Simulation summary

| compound | symmetry | method | V/N [A^3/atom] | experiment |
|---|---|---|---|---|
| rock-salt NaCl | Fm-3m, cubic | DFT-PBE | 23.2 | volume = 21.99 Å³/atom (293 K, diffraction) |